DFT results

Cd2PtAg [P4/mmm] by WC → formation energy -0.24 eV per atom
SrCu2Sn [R-3m] by LDA → theoretical band gap 0.00 eV
magnetite (Fe3O4) [Fd-3m], at 20 GPa by HSE06 → theoretical band gap 0.00 eV
RuAl3 [P-3m1] by SG4 → density of states within about 0.2 eV of the Fermi level 0.560 states/eV per atom, Drude plasma energy (mean over directions) 7.041 eV, Drude plasma energy (in the basal plane) 6.672 eV, Drude plasma energy (along c) 7.726 eV, resistivity times mean free path, ρλ (mean over directions) 7.780 10⁻¹⁶ Ω m², resistivity times mean free path, ρλ (in the basal plane) 8.505 10⁻¹⁶ Ω m²
CaV2O6 [C2/m], uniaxial strain ∥ [001]: +1%, transverse dimensions constant by HSE06 → theoretical band gap 4.50 eV
Co2PdSn4 [R-3m], +2.25% biaxial strain in the (0001) plane, other dimensions held by HSE03 → density of states within about 0.2 eV of the Fermi level 0.471 states/eV per atom, energy relative to the unstrained cell 14.85 meV/atom, mean in-plane stress, positive in tension 5.288 GPa
Li3NbO4 [I4/mmm] by PBEsol (remark: without LO-TO splitting) → highest zone-center phonon 684 cm⁻¹
ordered In0.25Al0.5Ga0.25P0.25Sb0.75 [Cm] by PBEsol → formation energy -0.14 eV per atom
KTaO3 [Pm-3m], input structure in space group P4mm by r²SCAN → shear modulus (Hill average) 134.9 GPa, Young's modulus (Hill average) 333.5 GPa, elastic constant C11 462.7 GPa, elastic constant C12 83.94 GPa, elastic constant C44 107.3 GPa; vs measured: shear modulus = 124 GPa, Young's modulus = 316 GPa, C11 = 393.6 GPa, C12 = 102.7 GPa (cubic perovskite, single crystal, Brillouin scattering), C44 = 99 GPa (cubic perovskite, single crystal, Brillouin scattering)
In5P3As2 [I-4m2] by LDA → volume 25.8 Å³ per atom
SrAu4Sb [F-43m] by PBEsol → Drude plasma energy (mean over directions) 3.542 eV, resistivity times mean free path, ρλ (mean over directions) 22.12 10⁻¹⁶ Ω m², Poisson's ratio (Hill average) 0.386, longitudinal speed of sound in a polycrystal 3.266 km/s, transverse speed of sound in a polycrystal 1.408 km/s, elastic Debye temperature 171.7 K
Fr5CuO2Te [P4/mmm] by r²SCAN → theoretical band gap 0.53 eV
KLiPdO2 [C2/m] by HSE06 → theoretical smallest direct gap 2.835 eV
LaLuV2O8 [I-4m2] by PBEsol → electron effective mass 1.16 electron masses
Ti3Ru [Pm-3n] by PET-OMAD-S (machine-learned potential) (remark: doubtful: the cell is unstable against strain in DFT) → shear modulus (Hill average) 14.25 GPa, Young's modulus (Hill average) 41.38 GPa, elastic constant C11 161.8 GPa, elastic constant C12 135.2 GPa, elastic constant C44 14.93 GPa, Poisson's ratio (Hill average) 0.452
Ca2CuAuGa [Cm] by HSE12s → density of states within about 0.4 eV of the Fermi level 0.381 states/eV per atom, energy of mixing from Ca2Cu2Ga and Ca2Au2Ga in the Immm structure -21.82 meV/atom
B2NP [P-4m2] by B3LYP → theoretical smallest direct gap 2.179 eV
Sr2PdCuN [P4/mmm] by PET-MAD-S 1.6 (machine-learned potential) → shear modulus (Hill average) 38.27 GPa, Young's modulus (Hill average) 96.66 GPa, elastic constant C11 123.3 GPa, elastic constant C12 32.17 GPa, elastic constant C13 29.03 GPa, elastic constant C33 195.2 GPa
VH [Cccm] by PET-OMAD-S (machine-learned potential) (remark: without LO-TO splitting) → highest zone-center phonon 1641 cm⁻¹
Cu8SeO3 [F-43m] by r²SCAN → formation energy -0.25 eV per atom
TaAs [I4_1md], +4.5% shear deformation between [001] and [110] by r²SCAN50 → energy relative to the unstrained cell 1.451 meV/atom, shear stress 4.394 GPa
Al2PBi [I-42d] by r²SCAN → formation energy -0.32 eV per atom
ZnAl2SiP4 [I-42m], on the lattice of ZnGa2SiP4 by r²SCAN → lowest optical phonon at the zone centre (negative if imaginary) 123.9 cm⁻¹
TiNbN [P4/nmm] by vdW-DF3-opt2 → theoretical band gap 0.00 eV